Simulation summary

## wurtzite AlSb, -4.5% biaxial (0001) strain at constant perpendicular cell length
GW (G0W0@PBEsol) results
theoretical Eg (direct): 2.218 eV
measured: unstrained AlSb (phase not stated): smallest direct gap = 2.38 eV (25 K)

## alpha-GeSe in Pnma
PBE results
theoretical Eg (direct): 0.895 eV
measured: smallest direct gap = 1.21 eV (orthorhombic layered, 300 K, photoreflectance)

## ZnTe in #186, (0001) plane strained biaxially by +1%
LDA results
theoretical Eg (direct): 1.016 eV
measured: unstrained ZnTe (cubic, F-43m): band gap = 2.28 eV (300 K, direct)

## BaSr2Sn3O9 in #123, (001) plane strained biaxially by +1.6%
HSE06@PBE results
theoretical Eg (direct): 3.316 eV

## Sr2PbHfO6 in #225
LDA results
theoretical Eg (direct): 2.714 eV

## AlB2N3 in #8, ε_[001] = +2%, uniaxial
HSE06@PBE results
theoretical Eg (direct): 4.763 eV

## ZrSnS4, sheet
HSE06 results
theoretical Eg (direct): 1.749 eV

## Ca2Bi2Se5 in #164
HSE06 results
theoretical Eg (direct): 1.380 eV

## La2Si2O7 in #227
HSE06 results
theoretical Eg (direct): 5.484 eV

## ScIn2AlO6 in #146
r²SCAN results
theoretical Eg (direct): 3.017 eV

## Cs6ZnSnS6 in #8
r²SCAN results
theoretical Eg (direct): 2.402 eV

## ordered In0.5Ga0.5As in #156, keeping the InGaP2 lattice
HSE06 results
theoretical Eg (direct): 0.965 eV
measured: unstrained In0.5Ga0.5As (alloy, F-43m): band gap = 0.75 eV